{"compound": "Sn2CdAu", "space_group": "P-3m1", "method": "PET-OMat-S (machine-learned potential)", "remark": "without LO-TO splitting", "highest optical phonon frequency at Γ [cm⁻¹]": 142}
{"compound": "Al2Bi2As3Br3", "system": "free-standing 2D crystal", "method": "r²SCAN+rVV10", "remark": "doubtful", "conduction band minimum below the vacuum level [eV]": 4.16}
{"compound": "ordered Sc0.5Al0.5N", "space_group": "C2/m", "method": "DFT (PBE)", "V/N [Å³/atom]": 10.1}
{"compound": "Ni6FeMn", "space_group": "P4/mmm", "method": "vdW-DF-C09", "net magnetization [Bohr magnetons per atom]": 1.18}
{"compound": "RuZrSr2O6", "space_group": "I4/m", "system": "uniaxial strain ε = +0.8% along [001]", "method": "DFT (PBE)", "D(E) averaged from about 0.2 eV below to about 0.2 eV above EF [states/eV per atom]": 0.258, "spin polarization near EF [%]": -97.49, "maximum spin magnetic moment on a single atom [μ_B]": 1.334}
{"compound": "ordered In0.2Ga0.2Al0.6As", "space_group": "R3m", "system": "(0001) biaxial strain, ε = +0.75%", "method": "DFT (PBE)", "out-of-plane strain normal to (0001) [%]": -0.363}
{"compound": "InBP2", "space_group": "P3m1", "method": "PET-OMat-S (machine-learned potential)", "remark": "without LO-TO splitting", "highest optical phonon frequency at Γ [cm⁻¹]": 677}
{"compound": "NbScCa2O6", "space_group": "I4/m", "method": "SevenNet-l3i5 (machine-learned potential)", "V/N [Å³/atom]": 12.8}
{"compound": "δ-VN", "method": "PET-OMAD-S (machine-learned potential)", "remark": "without LO-TO splitting", "highest optical phonon frequency at Γ [cm⁻¹]": 403}
{"compound": "GeSiN2O", "space_group": "Cc", "method": "DFT (PBE)", "density ρ [g/cm^3]": 3.651, "mean nearest-neighbour distance [Å]": 1.707, "lattice parameter a [Å]": 9.211, "unit-cell edge length b [Å]": 5.683, "c lattice constant [Å]": 5.030, "lattice parameter β (conventional cell) [°]": 90.69}
{"compound": "CdZnGa4O8", "space_group": "F-43m", "method": "MS2", "computed energy band gap [eV]": 2.12}
{"compound": "ordered Zr0.5Ti0.5O2", "space_group": "Pnc2", "method": "MACE-MPA-0+D3(BJ) (machine-learned potential)", "formation energy per atom [eV/atom]": -3.37, "measured": "ZrTiO4 (Pbcn): formation enthalpy = -2024.1 kJ/mol (298 K)"}
{"compound": "BiBa4Sb", "space_group": "Cmmm", "method": "DFT (PBEsol)", "D(E) averaged from about 0.4 eV below to about 0.4 eV above EF [states/eV per atom]": 0.554, "energy difference ΔE with respect to the I4mm ordered configuration [meV per atom]": 0.128}
{"compound": "In2PtBi2", "space_group": "C2/c", "method": "PET-OMat-S (machine-learned potential)", "lowest Γ-point phonon frequency excluding acoustic modes (imaginary reported as negative) [cm⁻¹]": 36.22}
{"compound": "BiSrO2I", "space_group": "Cmcm", "system": "(010) biaxial strain, ε = -0.5%", "method": "DFT (PBEsol)", "V/N [Å³/atom]": 22.4, "measured": "unstrained BiSrO2I (Cmcm): volume = 22.80 Å³/atom (diffraction)"}
{"compound": "α-B", "space_group": "R-3m", "system": "+1.5% uniaxial strain along [1-100]", "method": "DFT-LDA", "energy relative to the unstrained structure [meV per atom]": 2.144, "uniaxial stress σ (positive in tension) [GPa]": 6.524}